1. CuAu-type BiNa, (101) facet, 16.9 Å thick: PBE (remark: doubtful) density of states N(E) averaged over approximately E<sub>F</sub> ± 0.2 eV 0.384 states/eV per atom
2. CSi<sub>7</sub> in P-4m2, no. 115, neutral missing Si atom (site 2 of 4), 32-atom host supercell, C-rich regime: PET-MAD-S 1.6 (machine-learned potential) formation enthalpy 3.2 eV
3. NiCoGeSi in P2<sub>1</sub>, no. 4, (100) facet, 13.7 Å thick: PBE average distance from each atom to its closest neighbor 2.312 Å, separation of the film's two opposite outermost atomic planes 13.17 Å, shortest interatomic distance d<sub>min</sub> 2.207 Å
4. Mo6IrCu in P4/mmm, W substituting for Mo (next to 4 Ir and 8 Mo), 16.7% W: PBE lattice parameter a 3.919 Å, cell parameter along the c axis 7.918 Å, mean dopant–neighbour distance over the 12 closest atoms 2.799 Å, relative change in volume per atom 0.333 %
5. BiMn in P6<sub>3</sub>/mmc, no. 194, (11-20) facet, 4.2 Å thick: WC workfunction 4.2 eV
6. w-AlN, neutral missing Al atom, 36-atom host supercell, Al-rich regime: LAK (remark: doubtful: it includes the strain energy of another functional's geometry) formation enthalpy 9.3 eV
7. ordered In<sub>0.5</sub>Al<sub>0.5</sub>N in P3m1, no. 156, Co on the Al site (site 1 of 3), on 1 of 9 sublattice sites: PBEsol net spin magnetisation per cell 3.938 μB, largest local magnetic moment (spin contribution) 2.618 μB
8. HgCdSSe in R3m, no. 160, (11-20) facet, 6.5 Å thick: PBE+D3 surface formation energy 0.4 J m-2
9. Pt<sub>2</sub>VSe<sub>6</sub> in C2/m, no. 12, atomically thin sheet, 2-layer-thick film: PBE (remark: doubtful: the cells may differ in a second way, such as a distortion that only some of them made, so their differences needn't come from the stated change) electron affinity 4.8 eV
10. Ga<sub>5</sub>AlAs<sub>6</sub> in Cm, no. 8, (010) facet, 18.3 Å thick: HSE06@PBE computed electronic band gap 1.4 eV
11. TiZrBa<sub>2</sub>O<sub>6</sub> in Fm-3m, no. 225, neutral missing Ba atom, cell size N<sub>atoms</sub> = 40: HSEsol (remark: doubtful: the moment doesn't fit the electron count, so bands are partly filled on this k-mesh) computed largest E<sub>g</sub> near the Fermi energy 3.734 eV, computed ε(lowest unoccupied) − ε(highest occupied) 0.000 eV, net spin magnetisation per cell 1 μB, largest local magnetic moment (spin contribution) 0.056 μB; vs experimental value: undoped TiZrBa2O6 (alloy, Pm-3m): band gap 3.3 eV (diffuse reflectance)
12. alpha-quartz GeO2 in P3121, (0001) surface, 5.7 Å film: PBEsol (remark: doubtful) average distance from each atom to its closest neighbor 1.721 Å, shortest interatomic distance d<sub>min</sub> 1.656 Å